Computed values

Within DFT-PBE, SiGe (space group Pmm2) (remark: doubtful) is found to have a me* of 0.11 mₑ. Within MACE-MPA-0 (machine-learned potential), ordered Ti0.5Zr0.5O2 (space group Pc, monoclinic) is found to have a volume per atom of 11 Å^3/atom. Within SCAN, Li2Ga (space group Cmcm, orthorhombic) ((010) plane strained biaxially by +0.5%) is found to have a DOS within ~0.2 eV of EF of 0.226 states/eV per atom. Fe3Co4Pt (space group Cmmm) (-2.4% uniaxial strain along [001]) was studied in MACE-MPA-0 (machine-learned potential), where its volume per atom equals 12 Å^3/atom. HfNbTi2Si4 (space group Pmmm) (-0.8% biaxial strain in the (100) plane) was studied in DFT-PBEsol, where its DOS within ~0.2 eV of EF equals 0.568 states/eV per atom, its total energy per atom referenced to zero strain equals 1.409 meV per atom and its average in-plane normal stress (+ tensile, − compressive) equals -1.723 GPa. Within HSE06@PBE, rhombohedral KNbO3 (space group R3m) is found to have a calculated direct band gap of 4.826 eV. Within DFT-PBE, ScNbO4 (space group Cmmm, orthorhombic) is found to have a distance from niobium to the furthest atom in its first coordination sphere of 2.029 angstrom. PtPdGeSi (space group Pmn2_1, orthorhombic) (under uniaxial strain of -1% in the [001] direction) was studied in PET-OMat-S (machine-learned potential), where its volume per atom equals 16 Å^3/atom. Within DFT-PBEsol, an ultrathin sheet of ZrS2 is found to have an a of 3.524 angstrom, an avg. NN distance rNN of 2.569 angstrom, a thickness d from the bottommost to the topmost atom of 3.137 angstrom, a d_min(Zr–first shell) of 2.569 angstrom and a distance from zirconium to the furthest atom in its first coordination sphere of 2.569 angstrom. BaAgBi (space group P6_3/mmc, hexagonal) was studied in DFT-PBEsol, where its formation enthalpy equals -0.7 eV per atom. Within PET-MAD-S 1.6 (machine-learned potential), Sc6InN7 (space group R-3m) (+4.5% biaxial strain in the (0001) plane) is found to have a volume per atom of 12 Å^3/atom. Within rev-vdW-DF2, Ga2CS (space group R3m, rhombohedral) is found to have a calculated direct band gap of 1.088 eV. La4AgCrO8 (space group Cmmm, orthorhombic) was studied in PBE+U, where its magnetic moment equals 0.0 Bohr magnetons per atom. Co2NiPt2CuAl6 (space group Pmm2, orthorhombic) was studied in DFT-PBEsol, where its volume per atom equals 13 Å^3/atom. Within DFT (r2SCAN), MgCoO2 (space group R-3m, rhombohedral) (pressure: 2 GPa) is found to have a maximum local spin moment of 2.567 μ_B. Within BLYP, HfZrCN (space group P4/mmm) (remark: without LO-TO splitting) is found to have a highest Γ-point phonon frequency of 502 cm^-1. PbAl2ZrO6 (space group R32) was studied in HSE06@PBE, where its calculated E_gap equals 3.6 eV. Within DFT-PBE, Na2LaYO4 (space group C2/m) (-2% uniaxial strain along [100]) is found to have a volume per atom of 15 Å^3/atom. In4BAs2Sb3 (space group Cm, monoclinic) was studied in PBE+D3(BJ), where its formation enthalpy equals 0.1 eV per atom. Within SevenNet-0+D3(BJ) (machine-learned potential), RbLiBi2O4 (space group C2) (remark: without LO-TO splitting) is found to have a highest Γ-point phonon frequency of 535 cm^-1. Within DFT-PBE, ordered Sn0.25Si0.75O2 (space group P2/m, monoclinic) (remark: doubtful) is found to have a calculated E_gap of 2.7 eV. In experiments on Au (Fm-3m) at ambient pressure, the band gap is 0 eV (a metal, no gap). Within DFT (r2SCAN), Au (space group Fm-3m, cubic) (pressure: 5 GPa) is found to have a calculated E_gap of 0.0 eV. Within MACE-MPA-0 (machine-learned potential), BaSrSn2S6 (space group Imm2, orthorhombic) is found to have a frequency of the lowest Γ-point optical mode (negative values denote imaginary frequencies) of -69.14 cm^-1. Mn3CoNi4 (space group Cmmm, orthorhombic) ((001) plane strained biaxially by -1.6%) was studied in PET-OMat-S (machine-learned potential), where its volume per atom equals 12 Å^3/atom. Within PET-OMat-S (machine-learned potential), Ta2NbC3 (space group C2/m, monoclinic) is found to have a bulk elastic modulus of 306 GPa. MgBeSe2 (space group R-3m, rhombohedral) was studied in DFT-PBEsol, where its volume per atom equals 17 Å^3/atom. WHf2SiO8 (space group P3m1, trigonal) was studied in LAK (remark: doubtful: it includes the strain energy of another functional's geometry), where its formation enthalpy equals -2.8 eV per atom. Measurements on InSb (F-43m) find a formation enthalpy of -30.5 kJ/mol, or -0.158 eV/atom (cubic, 298 K). zinc-blende InSb (space group F-43m) was studied in PET-MAD-S 1.6 (machine-learned potential), where its formation enthalpy equals -0.2 eV per atom. In experiments on unstrained CsI (Pm-3m), the band gap is 6.2 eV. Within hybrid DFT (HSE06), CsI (space group Pm-3m, cubic) (fixed CsBr cell) is found to have a calculated E_gap of 5.0 eV. InNa3O2 (space group Pmmm) was studied in DFT-PBE, where its formation enthalpy equals -0.9 eV per atom. Within DFT-PBE, Pt2Ni2GeSi3 (space group Pm) (+1.5% uniaxial strain along [100]) is found to have a volume per atom of 14 Å^3/atom. Au2PdIn (space group P3m1, trigonal) was studied in MS2, where its DOS within ~0.2 eV of EF equals 0.354 states/eV per atom.